Simulation summary

According to PET-OMat-S (machine-learned potential), B2 MgLi (Pm-3m) has a volume of 20.1 Å³/atom.
At the MACE-MPA-0 (machine-learned potential) level, LiO2Sc (P41212) shows a volume of 13.3 Å³/atom.
At the GGA-PBE level, ordered In0.5Ga0.5Te (I222) shows a volume of 31.2 Å³/atom.
At the GGA-PBEsol level, BiZn2 (P63/mmc) shows a volume of 20.9 Å³/atom.
According to GGA-PBEsol, Mo2Ru3 (P-3m1) (at 5 GPa) has a volume of 14.0 Å³/atom.
At the LDA level, hcp La (P63/mmc) shows a volume of 32.6 Å³/atom. When La (Fm-3m) is measured, the volume is 37.03 Å³/atom (diffraction).
At the PET-OMat-S (machine-learned potential) level, MnFeCo2Ni4 (Pmm2) shows a volume of 11.1 Å³/atom.
At the SevenNet-0 (machine-learned potential) level, ordered Si0.5Ge0.25Sn0.25 (R3m) shows a volume of 24.4 Å³/atom.
According to GGA-PBEsol, AlGa5N6 (P31m) (+1.5% biaxial strain in the (0001) plane) has a volume of 11.5 Å³/atom.
According to GGA-PBE, Co4ZnPb (P-6m2) has a volume of 13.8 Å³/atom.
According to GGA-PBEsol, AgAuMg2 (Fm-3m) has a volume of 17.4 Å³/atom.
According to r²SCAN, PV (Fm-3m) (remark: doubtful) has a volume of 13.8 Å³/atom. Experiment gives PV (P63/mmc) a volume of 13.62 Å³/atom (diffraction).